formula & space group & case & observed & functional & remark & result \\
\hline
Bi$_{2}$Ca$_{2}$Sr$_{2}$S & I4/mmm, no. 139 & - & - & DFT-PBEsol & doubtful & mean electronic relative permittivity 11.54; long-wavelength refractive index (mean over directions) 3.397 \\
KCsSe & R$\bar{3}$m, no. 166 & - & - & r2SCAN+D4 & - & mean electronic relative permittivity 3.227; long-wavelength refractive index (mean over directions) 1.796; birefringence (extraordinary less ordinary index) -0.018 \\
AgNa$_{2}$AsSe$_{4}$ & I$\bar{4}$, no. 82 & - & - & DFT-r2SCAN & doubtful & mean electronic relative permittivity 6.336; long-wavelength refractive index (mean over directions) 2.517 \\
GaRbBr$_{2}$Cl & P$\bar{1}$, no. 2 & - & - & DFT-r2SCAN & - & mean electronic relative permittivity 2.761; long-wavelength refractive index (mean over directions) 1.661 \\
Zn$_{3}$Cd$_{3}$S$_{5}$Se & P3m1, no. 156 & at the lattice parameters of Mg$_{3}$Zn$_{3}$S$_{5}$Se & - & AK13 & - & mean electronic relative permittivity 4.871; long-wavelength refractive index (mean over directions) 2.207 \\
Zn$_{4}$Mg$_{3}$O$_{7}$ & R3m, no. 160 & - & - & DFT-PBEsol & doubtful & mean electronic relative permittivity 4.122; long-wavelength refractive index (mean over directions) 2.030 \\
Cd$_{3}$PbSe$_{4}$ & I$\bar{4}$2m, no. 121 & - & - & DFT-r2SCAN & - & mean electronic relative permittivity 6.585; long-wavelength refractive index (mean over directions) 2.566 \\
SrO2 & Immm & - & - & DFT-r2SCAN & - & mean electronic relative permittivity 2.965; long-wavelength refractive index (mean over directions) 1.722 \\
InLi$_{3}$Na$_{2}$O$_{4}$ & C2, no. 5 & - & - & GAM & - & mean electronic relative permittivity 3.461; long-wavelength refractive index (mean over directions) 1.860 \\
Sc2S2Te & P-3m1 & - & - & DFT-PBEsol & doubtful & mean electronic relative permittivity 11.77; mean lattice thermal conductivity at 300 K 2.000 W/(m K); lattice thermal conductivity across the c axis at 300 K 1.779 W/(m K); lattice thermal conductivity along the c axis at 300 K 2.442 W/(m K); mean lattice thermal conductivity at 300 K with a single isotope of each element 2.010 W/(m K); long-wavelength refractive index (mean over directions) 3.430 \\
Zn$_{3}$CdS$_{2}$Se$_{2}$ & Cmm2, no. 35 & - & - & DFT-PBEsol & doubtful & mean electronic relative permittivity 6.873; long-wavelength refractive index (mean over directions) 2.622 \\
rhombohedral lanthanum aluminate & - & - & electronic permittivity = 4.51 (perovskite, single crystal, FTIR reflectivity with factorized TO-LO fit), refractive index = 2 (at 1240 nm, spectroscopic ellipsometry) & r2SCAN+D4 & - & mean electronic relative permittivity 4.401; long-wavelength refractive index (mean over directions) 2.098; birefringence (extraordinary less ordinary index) -0.012 \\
BeBaSiO$_{4}$ & Cm, no. 8 & - & - & r2SCAN+D3(BJ)-ATM & - & mean electronic relative permittivity 2.824; long-wavelength refractive index (mean over directions) 1.680 \\
Zn$_{3}$Be$_{3}$S$_{5}$Se & P3m1, no. 156 & under biaxial strain of -1% in the (0001) plane & - & r2SCAN+D3(BJ) & - & mean electronic relative permittivity 5.350; long-wavelength refractive index (mean over directions) 2.313; birefringence (extraordinary less ordinary index) 0.046 \\
VKOBr$_{3}$Cl & P1, no. 1 & under biaxial strain of -0.75% in the (001) plane & - & DFT-r2SCAN & doubtful & mean electronic relative permittivity 4.105; long-wavelength refractive index (mean over directions) 2.026 \\
ZnAu$_{2}$Cl$_{4}$ & I$\bar{4}$2m, no. 121 & - & - & EV93 & - & mean electronic relative permittivity 3.972; long-wavelength refractive index (mean over directions) 1.993 \\
Sr$_{4}$PBiO & I4mm, no. 107 & - & - & AM05 & doubtful & mean electronic relative permittivity 9.330; long-wavelength refractive index (mean over directions) 3.055 \\
Al$_{4}$NP$_{2}$As & Pmm2, no. 25 & uniaxial strain ε = +1% along [001] & - & DFT-PBEsol & doubtful & mean electronic relative permittivity 9.250; long-wavelength refractive index (mean over directions) 3.041 \\
HgLi$_{2}$Br$_{4}$ & I$\bar{4}$2m, no. 121 & under an applied pressure of 0.5 GPa & - & DFT (LDA) & - & mean electronic relative permittivity 3.725; long-wavelength refractive index (mean over directions) 1.930; birefringence (extraordinary less ordinary index) 0.005 \\
layered perovskite strontium orthotitanate & - & - & electronic permittivity = 4.5 (powder, infrared reflectivity fit) & DFT-r2SCAN & - & mean electronic relative permittivity 4.549; long-wavelength refractive index (mean over directions) 2.133; birefringence (extraordinary less ordinary index) -0.052 \\
HfHgCuNaSSe$_{3}$ & P1, no. 1 & - & - & DFT-PBEsol & doubtful & mean electronic relative permittivity 8.126; long-wavelength refractive index (mean over directions) 2.851 \\
NbTaK$_{2}$O$_{6}$ & Imm2, no. 44 & under biaxial strain of -2% in the (010) plane & - & N12 & doubtful: the cell's symmetry or starting geometry may have kept it from a lower structure & mean electronic relative permittivity 5.768 \\
TiFr$_{2}$Cl$_{6}$ & Fm$\bar{3}$m, no. 225 & - & - & r2SCAN+D3(BJ) & - & mean electronic relative permittivity 3.104; long-wavelength refractive index (mean over directions) 1.762; birefringence (extraordinary less ordinary index) 0.000 \\
brownmillerite In$_{2}$Sr$_{2}$O$_{5}$ & Ima2, no. 46 & under biaxial strain of +2.4% in the (100) plane & - & DFT-PBEsol & doubtful & mean electronic relative permittivity 4.376; long-wavelength refractive index (mean over directions) 2.092 \\